Computed values

We ran hybrid DFT (HSE06) on brannerite-type V2ZnO6 and found that its calculated band gap is 3.82 eV. In experiments on it, the band gap is 2.09 eV (powder, diffuse reflectance).

We ran r²SCAN+rVV10 on orthorhombic BeLi2O2 (space group No. 38) and found that its net magnetic moment is 0.00 μB/atom.

We ran r²SCAN+U on trigonal U2CeO6 (space group No. 164) (remark: the magnetic order is undecided) and found that its largest atomic moment is 1.49 μB, its magnetisation is 0.38 T, its size of the spin polarisation at Fermi level is 100 % and its lead of parallel spins over the best other order is 3 meV per magnetic atom.

We ran r²SCAN+U on triclinic MoFeO4 (space group No. 2) and found that its lesser of the donor's d share of the valence edge and the acceptor's d share of the conduction edge is 64 %.